[r2SCAN+rVV10] TlBF4 (Pnma): average volume per atom = 14.7 A^3/atom; vs measured: volume 16.17 Å³/atom (diffraction)
[r2SCAN] Pt2MgCaP2 (P-3m1): average volume per atom = 18.5 A^3/atom
[r2SCAN] Ta4GeB (001) surface (P4/nbm): surface formation energy = 2.40 J m-2
[r2SCAN+rVV10] HgMgS2 (001) surface (P-4m2): IP = 6.33 eV